crystal  symmetry  case  functional  remark  result  measured
TaV5C4  C2/m  -  r2SCAN  -  calculated E_gap 0.00 eV  -
rhombohedral K6PtSb2  R-3m, #166  -  HSE06  -  calculated minimum direct band gap 0.68 eV  -
orthorhombic Sr2Pt3(010) surface  Cmce, #64  -  r2SCAN  -  E_surf 0.85 J m⁻²  -
tetragonal ZrAu(101) surface  P4/mmm, #123  -  r2SCAN+rVV10  -  E_surf 1.80 J m⁻²  -
trigonal ScPd2In2(01-11) surface  P-3m1, #164  -  r2SCAN  -  E_surf 1.24 J m⁻²  -
rhombohedral GdGaF6  R-3, #148  -  r2SCAN+U, at the ground state's structure  -  predicted Ce³⁺ 5d level position below the host CBM 0.65 eV  -
monoclinic Hf15ReO32  Cm, #8  -  r2SCAN  -  volume per atom 9.9 Å³/atom  -
monoclinic MoCrC  P21/c, #14  -  r2SCAN  -  elongation of the equilibrium crystal shape 1.13; Wulff shape flatness 1.005; largest {hkl} Wulff area fraction 25 %; mean surface energy of the equilibrium morphology 2.57 J m⁻²; formation energy of a 5-nanometer particle 0.199 eV/atom; sphericity of the Wulff shape 0.93  -
β-cobalt aluminide  -  -  r2SCAN  -  crystal density 6.27 g cm⁻³; decomposition energy (negative if stable) -98 meV per atom; atomization energy per atom 4.70 eV/atom; D(E_F) 0.18 per eV per atom  density = 6.14 g/cm³ (B2, from lattice parameters)
NH6AsO4  I-42d  -  HSE06  -  E_f -0.92 eV/atom  formation enthalpy = -251.47 kcal/mol (298 K)
monoclinic Hf2Ni3Cu4  C2/m, #12  -  r2SCAN  -  E_f -0.32 eV/atom  -
orthorhombic CaZnSe2(010) surface  Pmn21, #31  -  DD-RSH-CAM, as a correction to r2SCAN+rVV10  about 2.3 eV more on a face of like energy  electron affinity χ calculated with DD-RSH-CAM 1.32 eV; DD-RSH-CAM ionization potential of the most stable surface 4.35 eV  -
perovskite barium zirconium sulfide(100) surface  -  -  r2SCAN+rVV10  -  E_surf 0.73 J m⁻²  -
triclinic PtGe15Te8Se8(10-1) surface  P1, #1  -  r2SCAN  perhaps lowered by a distortion  E_surf 0.22 J m⁻²  -
orthorhombic HfPtGe(112) surface  Pnma, #62  -  r2SCAN  -  E_surf 1.70 J m⁻²  -
TiAuAl  P63/mmc  -  r2SCAN  -  crystal density 9.19 g cm⁻³; decomposition energy (negative if stable) -33 meV per atom; atomization energy per atom 4.46 eV/atom; D(E_F) 0.57 per eV per atom  -
corundum-type titanium(III) oxide  R-3c, #167  -  r2SCAN  -  E_f -3.18 eV/atom  formation enthalpy = -1520.9 kJ/mol (β, 298 K)
monoclinic Zr2NiGe  P21/m, #11  -  r2SCAN  -  E_f -0.70 eV/atom  -
monoclinic As2TeSe2  P21/c, #14  -  r2SCAN  -  volume per atom 29.6 Å³/atom  -
orthorhombic Zn2GaO2N  Cmc21, #36  silver interstitial defect (Ag_i)  a hydrogen-like model (on r2SCAN's band mass)  a hydrogen-like estimate  donor ionization energy 0.03 eV; ionization energy of the deepest defect level, measured from the nearer band edge 0.03 eV  -
tetragonal CaInN  P4/nmm, #129  -  r2SCAN  -  crystal density 5.12 g cm⁻³; decomposition energy (negative if stable) 63 meV per atom; atomization energy per atom 3.78 eV/atom; D(E_F) 0.12 per eV per atom  -
Sr2Sn  Pnma  -  r2SCAN+rVV10  -  volume per atom 37.6 Å³/atom  volume = 37.94 Å³/atom (diffraction)
Cd2OTe  I-42d  (102) surface  r2SCAN  -  ionisation energy 5.41 eV  -
Zr3RuO  Cmcm  interstitial P  r2SCAN  with one O atom pushed out of its site  excess volume of the cell with one added P atom over the pristine cell 24.7 Å^3  -